| Compound | Symmetry | Case | Functional | Remark | Enthalpy of formation [eV/atom] | measured |
|---|---|---|---|---|---|---|
| NiSr2BaS3O | C2/c | - | PBEsol | - | -1.65 | - |
| In3AlN3P | P3m1 | - | SevenNet-0 (machine-learned potential) | - | -0.12 | - |
| BiCu2KCl6 | R-3 | - | r2SCAN | - | -1.14 | - |
| B1 ZnTe | - | - | RPA@r2SCAN | - | -0.28 | ZnTe (F-43m): formation enthalpy -120 kJ/mol, or -0.61 eV/atom (298 K, thermochemical tables) |
| InRhCuHf | F-43m | - | rSCAN | doubtful: it includes the strain energy of another functional's geometry | -0.51 | - |
| SnBa2Te3 | P-3m1 | - | r2SCAN | - | -1.45 | - |
| HfZnF6 | R-3 | - | r2SCAN | doubtful: two programs disagree under PBEsol | -3.51 | - |
| Ga3In2As4Sb | R3m | - | PBEsol | - | -0.20 | - |
| SnSr2F8 | C2/m | - | LDA | - | -3.52 | - |
| MgCsRbBr4 | I4mm | - | BLYP | doubtful: it includes the strain energy of another functional's geometry | -1.76 | - |
| Pb4SSe2Te | P4mm | - | rMS-RPBEl | doubtful: it includes the strain energy of another functional's geometry | -0.39 | - |
| NiMgO2 | Pmmm | - | RPA@r2SCAN | doubtful: it includes the strain energy of another functional's geometry | -2.10 | - |
| Zn4SiGeO8 | F-43m | - | MACE-MPA-0 (machine-learned potential) | - | -1.85 | - |
| HfNbN2 | P-3m1 | 2 + 2 superlattice | HSE06 | doubtful: it includes the strain energy of another functional's geometry | -1.47 | - |
| Lu2S3 | Pnma | - | PBEsol+D3(BJ) | doubtful: it includes the strain energy of another functional's geometry | -2.18 | - |
| AgRuMo4W2 | Pmmm | - | LAK | doubtful: it includes the strain energy of another functional's geometry | 0.37 | - |
| CoMg | Pm-3m | - | r2SCAN | - | 0.40 | - |
| Ni2In-type CaF2 | P63/mmc | - | RPA@r2SCAN | - | -3.98 | CaF2 (fluorite, Fm-3m): formation enthalpy -1215 kJ/mol (298 K) |
| ZnTaTi2 | P4/mmm | - | RPA@r2SCAN | doubtful: it includes the strain energy of another functional's geometry | -0.03 | - |
| HfLiNO | P-6m2 | - | rMS-RPBEl | - | -2.01 | - |
| GaIn3Ag4O8 | P-3m1 | - | r2SCAN | - | -1.25 | - |
| AlCuMg | Cmcm | - | optB88-vdW | doubtful: it includes the strain energy of another functional's geometry | -0.14 | - |
| Cu2GeS3 | Imm2 | - | PET-MAD-S 1.6 (machine-learned potential) | - | -0.43 | Cu2GeS3 (Cc): formation enthalpy -213.7 kJ/mol (298 K, EMF) |
| InAu2CaS4 | I-42m | - | BEEF-vdW | - | -0.69 | - |